[HSE06] cubic MnTl2MgF6 [Fm-3m], oxygen-on-fluorine substitution, 1 in 18: calculated E_gap (HOMO-LUMO) = 2.675 eV, cell spin magnetic moment = 14 μ_B, largest local magnetic moment (spin contribution) = 4.488 μ_B
[HSE06] orthorhombic InTl4I5 [Immm], (010)-oriented surface, 13.7 Å film: E_vac − E_CBM = 2.59 eV
[r²SCAN] orthorhombic Al4Ag3AuSr2 [C222], silicon-on-aluminum substitution (site 2 of 3), 1 in 12: DOS near EF (about ±0.4 eV) = 0.423 states/eV per atom
[PBEsol] orthorhombic CoZrGe [Pnma], (010)-oriented surface, 5.8 Å film: WF = 4.26 eV
[PET-OMat-S+D3(BJ) (machine-learned potential)] monoclinic ordered WS1.5Te0.5 [P2/m]: atomic volume = 19.3 Å3/atom
[PBEsol] tetragonal InY4Se2S [I4/mmm]: vt (polycrystal) = 2.736 km/s, Debye temperature derived from elastic moduli = 314.9 K
[BEEF-vdW] triclinic Au3Ba4 [P-1], hafnium-on-barium substitution (5-fold site), 1 in 20: DOS near EF (about ±0.4 eV) = 0.820 states/eV per atom
[N12] scheelite-type thulium orthovanadate: calculated band gap = 0.00 eV; vs experiment: TmVO4 (I41/amd): band gap 3.7 eV (optical measurement)
[r²SCAN] TaNb3O8 [Immm], (001) surface, 10.5 Å film: mean distance to the closest neighbouring atom = 1.959 Å, distance between the top and bottom atomic planes of the slab = 9.508 Å, shortest interatomic distance = 1.843 Å
[PBEsol] Rh8Ti, thin film exposing the (110) face, about 11 Å thick ({100} on the underlying cubic axes), with Pt for the outermost Rh: DOS near EF (about ±0.2 eV) = 1.103 states/eV per atom
[PBEsol+DMFT] rhombohedral AlCoTi2 [R3m], (11-20)-oriented surface, 4.3 Å film: maximum PM-phase persistent d-shell moment = 0.447 μ_B, maximum short-time (τ = 0) d-shell moment = 1.744 μ_B, QP mass enhancement = 1.416
[optB88-vdW] orthorhombic Al4AgAu3Sr2 [C222], zinc-on-aluminum substitution (site 3 of 3), 1 in 12 (remark: doubtful: it includes the strain energy of another functional's geometry): substitution energy = 0.40 eV
[r²SCAN] tetragonal NbTa8 [I4/mmm]: DOS near EF (about ±0.2 eV) = 1.327 states/eV per atom
[PBEsol] monoclinic UBaTe4 [C2/m]: atomic volume = 32.6 Å3/atom
[LDA] hexagonal SnMn3Ge2 [P6/mmm]: DOS near EF (about ±0.4 eV) = 0.770 states/eV per atom, DOS spin polarization near EF = 4.27 %, largest local magnetic moment (spin contribution) = 1.927 μ_B
[HSE06] orthorhombic AuAgCs2Cl5F [Fmm2] (remark: doubtful: two programs disagree under PBEsol): calculated band gap = 2.09 eV
[vdW-DF2] tetragonal Ga3PtZr4 [P4/mmm]: DOS near EF (about ±0.4 eV) = 0.676 states/eV per atom
[PET-OMat-S (machine-learned potential)] hexagonal PuLa3Br12 [P-6]: Voigt–Reuss–Hill shear modulus = 13.24 GPa, Hill Young's modulus EH = 33.86 GPa, maximum phonon frequency at Γ (simulation cell) = 154.4 cm⁻¹, enthalpy of mixing ΔH_mix from the P63/m end members PuBr3 and LaBr3 = 0.378 meV per atom, VRH Poisson's ratio = 0.279, longitudinal sound speed in the polycrystalline material = 2.859 km/s
[HSE03] monoclinic ordered NbAs0.25P0.75 [Cm], neutral arsenic antisite on the phosphorus site (site 5 of 6), 32-atom cell: DOS near EF (about ±0.4 eV) = 0.179 states/eV per atom
[r²SCAN] tetragonal ordered In0.5Ga0.5P [P-4m2], aluminum-on-gallium substitution (site 3 of 3), 1 in 8: a-axis length = 4.005 Å, unit cell dimension c = 22.86 Å, ⟨dNN⟩ (dopant site, 4-fold coordination) = 2.397 Å, relative change in volume per atom = 0.084 %
[r²SCAN+rVV10] cubic GaNiRhMn [F-43m]: magnetic moment per atom = 1.25 μB per atom
[r²SCAN] monoclinic NiBF5 [C2/c], sulfur-on-fluorine substitution (site 1 of 3), 1 in 20 (remark: not the ground state): cell spin magnetic moment = 9 μ_B, largest local magnetic moment (spin contribution) = 1.770 μ_B
[HSE12s] Zr5TiN6 [C2/m]: DOS near EF (about ±0.4 eV) = 0.331 states/eV per atom
[WC] tetragonal GaMg8 [I4/mmm], (001)-oriented surface, 6.6 Å film: WF = 2.93 eV